DFT results

When Ga2NSb in P3m1 is calculated with HISS, the V/N is 18.6 Å³/atom. When trigonal Cd$_2$MgS$_3$ in P3m1 is calculated with GGA-PBEsol, the V/N is 24.0 Å³/atom. When tetragonal Al$_5$Rh$_4$Nb in P4/mmm is calculated with PET-OMAD-S (machine-learned potential), the V/N is 13.8 Å³/atom. When monoclinic Al$_4$In$_2$AsPSb$_4$ in Cm is calculated with r2SCAN meta-GGA, the V/N is 28.6 Å³/atom. We ran GGA-PBEsol on monoclinic Bi$_3$SbO$_2$S$_4$ in Cm and found that its V/N is 22.0 Å³/atom. When cubic ScCaRaSbO$_6$ in F-43m is calculated with LAK, the V/N is 13.9 Å³/atom. We ran r²SCAN+D3(BJ) on triclinic C$_{14}$H$_6$Br$_2$O$_2$ in P-1 (pressure: 2 GPa) and found that its V/N is 10.4 Å³/atom. Measurements on C14H6Br2O2 (P-1) at ambient pressure find a volume of 11.91 Å³/atom (100 K, diffraction). We ran HSE06 hybrid DFT on orthorhombic MoTi$_2$Ge$_6$ in C222 ((001) biaxial strain, ε = -1%) and found that its V/N is 15.0 Å³/atom.